Computed values

Formula	Symmetry	Method	Volume [Å³ per atom]	measured
BaAcAg2	P21/m	r2SCAN	33.6	-
Tl3TaSe4	I-43m	r2SCAN	31.7	-
LiSiBO4	R3	r2SCAN	9.2	LiSiBO4 (I-4): volume 9.29 Å³/atom (diffraction)
Al2B3	R-3m	r2SCAN	9.3	-
TlGaCl4	I-42m	r2SCAN+rVV10	30.6	-
BaCuScTe3	Cmcm	r2SCAN+rVV10	29.0	-
1T-MoS2	P-3m1	r2SCAN+D4	18.0	MoS2 (R3m): volume 17.61 Å³/atom (diffraction)
BSe	R3m	r2SCAN+rVV10	16.3	-
TlMgF3	Pm-3m	r2SCAN	13.6	-
BaPoO3	Pna21	r2SCAN	17.6	-
TbTe	Fm-3m	r2SCAN	29.3	volume 28.89 Å³/atom (diffraction)
LiPt4Ga3	P4/mmm	PBE	14.7	-